First-principles data

According to PET-OMat-S (machine-learned potential), InLa [Pm-3m] (on the lattice of ThLa) has a Hill shear modulus of 10.18 GPa, a polycrystalline Young's modulus (Hill) of 27.55 GPa, a stiffness matrix element C11 of 35.19 GPa, a stiffness matrix element C12 of 29.50 GPa, a stiffness matrix element C44 of 22.09 GPa and a ν_VRH of 0.354. In experiments on unstrained ZrC (Fm-3m), the shear modulus is 162 GPa. In experiments on unstrained ZrC (cubic, Fm-3m), the Young's modulus is 407 GPa (293 K, polycrystal average from single-crystal data). According to LDA, ZrC [F-43m] (on the lattice of SnC) has a Hill shear modulus of 33.95 GPa, a polycrystalline Young's modulus (Hill) of 94.95 GPa, a stiffness matrix element C11 of 180.1 GPa, a stiffness matrix element C12 of 143.7 GPa and a stiffness matrix element C44 of 51.40 GPa. According to CHGNet 0.3.0 (machine-learned potential), TiFe2SrO6 [P4/mmm, tetragonal] has a Hill shear modulus of 72.59 GPa, a polycrystalline Young's modulus (Hill) of 192.3 GPa, a stiffness matrix element C11 of 291.4 GPa, a stiffness matrix element C12 of 146.9 GPa, a stiffness matrix element C13 of 112.0 GPa and a stiffness matrix element C33 of 321.7 GPa. According to PBE+D3, Hg3STe2 [P3m1] (remark: doubtful) has a Hill shear modulus of 10.84 GPa, a polycrystalline Young's modulus (Hill) of 29.94 GPa, a stiffness matrix element C11 of 61.27 GPa, a stiffness matrix element C12 of 33.25 GPa, a stiffness matrix element C13 of 30.41 GPa and a stiffness matrix element C33 of 68.57 GPa. According to Stillinger-Weber (force field), ordered Cd0.5Hg0.5Se [P3m1, trigonal] has a Hill shear modulus of 24.62 GPa, a polycrystalline Young's modulus (Hill) of 63.88 GPa, a stiffness matrix element C11 of 87.36 GPa, a stiffness matrix element C12 of 36.97 GPa, a stiffness matrix element C13 of 33.32 GPa and a stiffness matrix element C33 of 91.04 GPa. According to SevenNet-l3i5 (machine-learned potential), ordered Mg0.125Zn0.875Te [Pm, monoclinic] has a Hill shear modulus of 17.56 GPa and a polycrystalline Young's modulus (Hill) of 46.33 GPa. In the lab, HfO2 (P21/c) shows a shear modulus of 109.2 GPa (powder, sonic resonance at room temperature) and a Young's modulus of 283.6 GPa (powder, sonic resonance at room temperature). At the MACE-MPA-0+D3(BJ) (machine-learned potential) level, HfO2 [P4_2/nmc, tetragonal] shows a Hill shear modulus of 57.55 GPa, a polycrystalline Young's modulus (Hill) of 156.5 GPa, a stiffness matrix element C11 of 372.9 GPa, a stiffness matrix element C12 of 250.1 GPa, a stiffness matrix element C13 of 49.06 GPa and a stiffness matrix element C33 of 301.6 GPa. Experimentally, SnSe (Pnma) has a shear modulus of 16 GPa (α), a Young's modulus of 39 GPa (α) and a Poisson's ratio of 0.22 (α). At the rVV10 level, alpha-SnSe [Pnma, orthorhombic] shows a Hill shear modulus of 15.23 GPa, a polycrystalline Young's modulus (Hill) of 38.81 GPa and a ν_VRH of 0.274. In experiments on GaN (F-43m), the C11 is 285 GPa (4.7 K, picosecond acoustics). In experiments on GaN (F-43m), the Young's modulus is 293 GPa (film, Berkovich nanoindentation), the C12 is 149 GPa (film, 515 nm, 295 K, surface Brillouin scattering) and the C44 is 157.7 GPa (film, 515 nm, 295 K, surface Brillouin scattering). In experiments on GaN (P63mc), the shear modulus is 120 GPa (isotropic average). At the PBE level, zincblende GaN [F-43m, cubic] shows a Hill shear modulus of 101.7 GPa, a polycrystalline Young's modulus (Hill) of 255.0 GPa, a stiffness matrix element C11 of 253.4 GPa, a stiffness matrix element C12 of 131.9 GPa and a stiffness matrix element C44 of 143.7 GPa. At the PBEsol level, ZnCd2SeTe2 [P3m1, trigonal] shows a Hill shear modulus of 16.33 GPa, a polycrystalline Young's modulus (Hill) of 43.84 GPa, a stiffness matrix element C11 of 69.79 GPa, a stiffness matrix element C12 of 34.04 GPa, a stiffness matrix element C13 of 31.92 GPa and a stiffness matrix element C33 of 82.49 GPa. According to MACE-MPA-0 (machine-learned potential), SnRuBa2O6 [P4/mmm, tetragonal] has a Hill shear modulus of 74.05 GPa, a polycrystalline Young's modulus (Hill) of 189.2 GPa, a stiffness matrix element C11 of 231.5 GPa, a stiffness matrix element C12 of 99.17 GPa, a stiffness matrix element C13 of 95.97 GPa and a stiffness matrix element C33 of 231.5 GPa. At the PET-OMat-S (machine-learned potential) level, MnPdPtCo [Pmmm, orthorhombic] (remark: not the ground state) shows a Hill shear modulus of 86.23 GPa, a polycrystalline Young's modulus (Hill) of 214.3 GPa, a ν_VRH of 0.243, an aggregate compressional wave velocity VP of 4.515 km/s, a polycrystalline transverse sound velocity of 2.631 km/s and a θD from elastic constants of 361.9 K. At the PET-OMat-S (machine-learned potential) level, ordered Cd0.2Mg0.8S [P3m1, trigonal] shows a Hill shear modulus of 18.94 GPa, a polycrystalline Young's modulus (Hill) of 50.88 GPa, a stiffness matrix element C11 of 80.69 GPa, a stiffness matrix element C12 of 45.33 GPa, a stiffness matrix element C13 of 37.93 GPa and a stiffness matrix element C33 of 83.19 GPa. According to PET-OMat-S (machine-learned potential), ordered AlP0.6As0.4 [R3m, rhombohedral] has a Hill shear modulus of 43.60 GPa, a polycrystalline Young's modulus (Hill) of 109.7 GPa, a stiffness matrix element C11 of 141.5 GPa, a stiffness matrix element C12 of 46.48 GPa, a stiffness matrix element C13 of 37.82 GPa and a stiffness matrix element C33 of 151.1 GPa. At the PET-OMAD-S (machine-learned potential) level, L12 Ag3Au [Pm-3m, cubic] shows a Hill shear modulus of 41.59 GPa, a polycrystalline Young's modulus (Hill) of 112.1 GPa, a stiffness matrix element C11 of 161.4 GPa, a stiffness matrix element C12 of 103.4 GPa and a stiffness matrix element C44 of 52.93 GPa. At the PET-MAD-S 1.6 (machine-learned potential) level, ZrHf2C2N [P3m1, trigonal] shows a Hill shear modulus of 164.1 GPa, a polycrystalline Young's modulus (Hill) of 396.7 GPa, a stiffness matrix element C11 of 441.5 GPa, a stiffness matrix element C12 of 115.7 GPa, a stiffness matrix element C13 of 129.2 GPa and a stiffness matrix element C33 of 415.1 GPa. According to PET-OMat-S (machine-learned potential), PbCd2GeO6 [R3, rhombohedral] has a Hill shear modulus of 60.26 GPa, a polycrystalline Young's modulus (Hill) of 156.0 GPa, a stiffness matrix element C11 of 245.9 GPa, a stiffness matrix element C12 of 115.2 GPa, a stiffness matrix element C13 of 71.31 GPa and a stiffness matrix element C33 of 168.3 GPa. At the MACE-MPA-0 (machine-learned potential) level, Fe3CoPd4Ni4 [Pmm2] shows a Hill shear modulus of 83.01 GPa, a polycrystalline Young's modulus (Hill) of 216.1 GPa, a ν_VRH of 0.301, an aggregate compressional wave velocity VP of 5.540 km/s, a polycrystalline transverse sound velocity of 2.954 km/s and a θD from elastic constants of 418.9 K. According to MACE-MPA-0 (machine-learned potential), ordered Rb1.5K1.5AgO [P4mm, tetragonal] has a Hill shear modulus of 10.33 GPa, a polycrystalline Young's modulus (Hill) of 24.65 GPa and an energy relative to the P-4m2 ordering of -1.784 meV/atom. According to PET-OMat-S (machine-learned potential), Ni3Pt3Fe2 [Pmmm, orthorhombic] has a Hill shear modulus of 111.3 GPa and a polycrystalline Young's modulus (Hill) of 277.4 GPa. At the PET-OMAD-S (machine-learned potential) level, Ga2CS [P3m1, trigonal] shows a Hill shear modulus of 55.66 GPa, a polycrystalline Young's modulus (Hill) of 138.3 GPa, a stiffness matrix element C11 of 210.2 GPa, a stiffness matrix element C12 of 62.40 GPa, a stiffness matrix element C13 of 30.11 GPa and a stiffness matrix element C33 of 155.8 GPa. At the PET-OMat-S (machine-learned potential) level, SnGePb [Imm2] shows a Hill shear modulus of 18.33 GPa, a polycrystalline Young's modulus (Hill) of 47.03 GPa, a ν_VRH of 0.283, an aggregate compressional wave velocity VP of 3.075 km/s, a polycrystalline transverse sound velocity of 1.692 km/s and a θD from elastic constants of 172.6 K. According to SevenNet-l3i5 (machine-learned potential), CuAgGeS3 [Cm, monoclinic] has a Hill shear modulus of 18.49 GPa and a polycrystalline Young's modulus (Hill) of 50.47 GPa. At the MACE-MPA-0+D3(BJ) (machine-learned potential) level, MgZnSe2 [P63mc] shows a Hill shear modulus of 19.82 GPa, a polycrystalline Young's modulus (Hill) of 53.18 GPa, a stiffness matrix element C11 of 86.14 GPa, a stiffness matrix element C12 of 46.43 GPa, a stiffness matrix element C13 of 36.53 GPa and a stiffness matrix element C33 of 92.88 GPa. According to PET-MAD-S 1.6+D3(BJ) (machine-learned potential), SnGeF8 [C2/m] has a Hill shear modulus of 45.64 GPa, a polycrystalline Young's modulus (Hill) of 106.7 GPa and a ν_VRH of 0.169. At the PBEsol level, Sc3BSn [Pm-3m, cubic] shows a Hill shear modulus of 73.65 GPa, a polycrystalline Young's modulus (Hill) of 173.3 GPa, a stiffness matrix element C11 of 209.8 GPa, a stiffness matrix element C12 of 28.92 GPa, a stiffness matrix element C44 of 64.17 GPa and a ν_VRH of 0.176. At the PET-OMAD-S (machine-learned potential) level, cubic WSrO3 (constrained to the BaWO3 lattice) shows a Hill shear modulus of 54.77 GPa, a polycrystalline Young's modulus (Hill) of 148.3 GPa, a stiffness matrix element C11 of 307.3 GPa, a stiffness matrix element C12 of 99.36 GPa, a stiffness matrix element C44 of 34.59 GPa and a ν_VRH of 0.353. According to GFN1-xTB (tight binding), Ga5BAs6 [P3m1, trigonal] has a Hill shear modulus of 28.70 GPa, a polycrystalline Young's modulus (Hill) of 75.13 GPa, a stiffness matrix element C11 of 102.3 GPa, a stiffness matrix element C12 of 54.57 GPa, a stiffness matrix element C13 of 36.43 GPa and a stiffness matrix element C33 of 130.6 GPa. According to PET-OMAD-S (machine-learned potential), TiZrN [Pmn2_1, orthorhombic] has a Hill shear modulus of 119.6 GPa and a polycrystalline Young's modulus (Hill) of 294.0 GPa. According to SevenNet-l3i5 (machine-learned potential), Hg6SSe5 [R3, rhombohedral] (constrained to the Cd6SSe5 lattice) has a Hill shear modulus of 10.47 GPa, a polycrystalline Young's modulus (Hill) of 29.31 GPa, a stiffness matrix element C11 of 63.53 GPa, a stiffness matrix element C12 of 45.21 GPa, a stiffness matrix element C13 of 38.01 GPa and a stiffness matrix element C33 of 71.48 GPa. As measured, AlN (P63mc) has a shear modulus of 128 GPa (isotropic average) and a Young's modulus of 345 GPa (298 K). According to LDA, B1 AlN has a Hill shear modulus of 250.1 GPa, a polycrystalline Young's modulus (Hill) of 575.8 GPa, a stiffness matrix element C11 of 493.7 GPa, a stiffness matrix element C12 of 165.8 GPa and a stiffness matrix element C44 of 332.0 GPa. At the PBEsol level, Zn3CdMg2O6 [Cm, monoclinic] shows a Hill shear modulus of 35.95 GPa, a polycrystalline Young's modulus (Hill) of 98.53 GPa, a ν_VRH of 0.371, an aggregate compressional wave velocity VP of 5.893 km/s and a polycrystalline transverse sound velocity of 2.672 km/s.